Ta3PtSi4 (space group Pm, no. 6) by DFT-r2SCAN -> volume 15.2 Å³/atom
wurtzite ZnS (space group P63mc) by MACE-MPA-0 (machine-learned potential) -> volume 20.3 Å³/atom [lab value: volume = 19.81 Å³/atom (diffraction)]
GaAlO3 (space group Cm) by DFT-PBEsol -> volume 10.0 Å³/atom
Sn4S3Se5 (space group Cm, no. 8), (100)-plane biaxial strain: +1% by DFT (LDA) -> volume 23.7 Å³/atom
CdZn2O3 (space group Cm, no. 8) by CHGNet 0.3.0 (machine-learned potential) -> volume 13.9 Å³/atom
WMo2ReS8 (space group Pmm2), +0.75% uniaxial strain along [001] by optB88-vdW -> volume 18.5 Å³/atom
bcc As, pressurized to 0.5 GPa by SCAN -> volume 18.0 Å³/atom [lab value: As (R-3m) at ambient pressure: volume = 21.52 Å³/atom (299 K, diffraction)]
C15 ZrV2 (space group Fd-3m), -1% biaxial strain in the (110) plane by DFT-PBEsol -> volume 15.9 Å³/atom [lab value: unstrained ZrV2 (Fd-3m): volume = 17.09 Å³/atom (diffraction)]
KBSe2 (space group Cm, no. 8), pressurized to 5 GPa by PET-OMat-S (machine-learned potential) -> volume 22.2 Å³/atom
Ge2SSe3 (space group C2, no. 5), +1.6% [001] uniaxial strain by PET-MAD-S 1.6 (machine-learned potential) -> volume 27.4 Å³/atom
Ta4WN5 (space group P-6m2, no. 187) by rSCAN -> volume 10.6 Å³/atom
Sn3SSe2 (space group P-3m1, no. 164), pressurized to 4.5 GPa by SCAN -> volume 24.4 Å³/atom
CsKGe2Br6 (space group Pm), -3% uniaxial strain along [100] by DFT-PBEsol -> volume 34.4 Å³/atom
BiOF (space group Pbcm) by DFT-r2SCAN -> volume 14.7 Å³/atom [lab value: BiOF (P4/nmm): volume = 14.66 Å³/atom (diffraction)]
Ti3VAl2C2 (space group P3m1) by DFT-PBEsol -> volume 13.1 Å³/atom
A15 Nb3Al (space group Pm-3n) by DFT-PBEsol -> volume 17.0 Å³/atom
MgZn6O7 (space group C2/m, no. 12), +1.2% [010] uniaxial strain by DFT-PBEsol -> volume 9.7 Å³/atom
CoNiSi2 (space group P21, no. 4) by PET-OMat-S (machine-learned potential) -> volume 11.1 Å³/atom
Mn4Hf2Si5 (space group Ibam, no. 72) by DFT-PBE -> volume 13.5 Å³/atom
FeS (space group P63/mmc) by DFT-PBEsol -> volume 11.8 Å³/atom [lab value: volume = 14.47 Å³/atom (diffraction)]
InBP2 (space group R3m, no. 160), (0001)-plane biaxial strain: -1% by PET-MAD-S 1.6 (machine-learned potential) -> volume 17.9 Å³/atom
BaSrHf2O6 (space group Fm-3m, no. 225), (001)-plane biaxial strain: -1.5% by PET-OMAD-S (machine-learned potential) -> volume 13.7 Å³/atom
Ge5Si2C (space group P3m1), -0.5% biaxial strain in the (0001) plane by PET-OMat-S (machine-learned potential) -> volume 19.7 Å³/atom
Ba2ZrTiO6 (space group P4/mmm, no. 123), +1.6% [110] uniaxial strain by rigid-ion Morse (force field) -> volume 14.0 Å³/atom
ZrSiO4 (space group P21, no. 4) by DFT-r2SCAN -> volume 10.0 Å³/atom [lab value: ZrSiO4 (I41/amd): volume = 10.95 Å³/atom (diffraction)]
Cd3SSe2 (space group Cm, no. 8), -1% [001] uniaxial strain by Stillinger-Weber (force field) -> volume 26.6 Å³/atom
zinc blende BeSe, -2.4% [111] uniaxial strain by rSCAN -> volume 16.9 Å³/atom
PbSi3C2Ge2 (space group P3m1, no. 156), pressurized to 6 GPa by DFT (LDA) -> volume 14.8 Å³/atom
trigonal Te (space group P3121, no. 152), +2% [11-20] uniaxial strain by PBE+D3(BJ) -> volume 32.3 Å³/atom [lab value: unstrained Te (P3121): volume = 33.99 Å³/atom (diffraction)]
alpha-cristobalite-like CO2 (space group P41212, no. 92), (001)-plane biaxial strain: -3.6% by DFT-PBEsol -> volume 7.2 Å³/atom [lab value: unstrained CO2 (Pa-3): volume = 14.82 Å³/atom (150 K, diffraction)]
Ge2Sb2SeTe4 (space group Cm, no. 8), (001)-plane biaxial strain: -0.8% by MACE-MPA-0 (machine-learned potential) -> volume 31.1 Å³/atom
Ta2TiVC4 (space group P2/m, no. 10), (010)-plane biaxial strain: -1% by PET-OMAD-S (machine-learned potential) -> volume 10.0 Å³/atom